DFT results

Calculations on B2 TiZn (initially CsCl-type) with DFT-PBE yield a bulk modulus of 113 GPa.
With PET-OMAD-S+D3(BJ) (machine-learned potential), we obtain for Al<sub>3</sub>Ga<sub>3</sub>As<sub>4</sub>P<sub>2</sub> in Cm, #8 a bulk modulus of 76 GPa.
With DFT-PBEsol, we obtain for D022 TiAl<sub>3</sub> in I4/mmm, #139 a bulk modulus of 112 GPa. Experiment gives it a bulk modulus of 105.6 GPa (tI8, polycrystal, average of single-crystal constants).
Calculations on Pt2GeSi in P21 with MACE-MPA-0 (machine-learned potential) (remark: doubtful) yield a bulk modulus of 158 GPa.
Calculations on the lead selenide PbSe in Fm-3m, #225 (in the PbS lattice) with DFT-r2SCAN yield a bulk modulus of 79 GPa. As measured, unstrained PbSe (Fm-3m) has a bulk modulus of 54.1 GPa.
Calculations on zinc-blende GaN in F-43m with DFT-r2SCAN yield a bulk modulus of 198 GPa. As measured, GaN (P63mc) has a bulk modulus of 210 GPa (isotropic average of measured elastic constants).
With DFT-PBE, we obtain for intermetallic Mo<sub>3</sub>Al in Fm-3m, #225 a bulk modulus of 215 GPa.
Calculations on intermetallic Pt<sub>3</sub>Pd<sub>2</sub>Ni<sub>2</sub> in R3m, #160 with MACE-MPA-0 (machine-learned potential) yield a bulk modulus of 206 GPa.
Calculations on Ag in Fm-3m with GFN1-xTB (tight binding) yield a bulk modulus of 112 GPa. When it is measured, the bulk modulus is 103.6 GPa (fcc, 298 K).
With DFT-PBEsol, we obtain for body-centered cubic Ta a bulk modulus of 209 GPa. Experimentally, Ta (Im-3m) has a bulk modulus of 193 GPa.
Calculations on ScAlN2 in P4/mmm with PET-OMat-S (machine-learned potential) yield a bulk modulus of 209 GPa.
With DFT-r2SCAN, we obtain for C15 ThIr<sub>2</sub> a bulk modulus of 217 GPa.
With DFT-r2SCAN, we obtain for YScGaN3 in P3m1 a bulk modulus of 197 GPa.
Calculations on Ru in Fm-3m, #225 with DFT-PBE yield a bulk modulus of 304 GPa. In experiments on Ru (phase not stated), the bulk modulus is 314.7 GPa (single crystal, 73 K, Reuss value from single-crystal elastic constants).
Calculations on the yttrium scandium aluminum nitride Y<sub>3</sub>Sc<sub>2</sub>AlN<sub>6</sub> in Cm, #8 with PET-MAD-S 1.6 (machine-learned potential) yield a bulk modulus of 150 GPa.
Calculations on ZnGeAs2 in P-4m2 with SevenNet-0 (machine-learned potential) yield a bulk modulus of 58 GPa.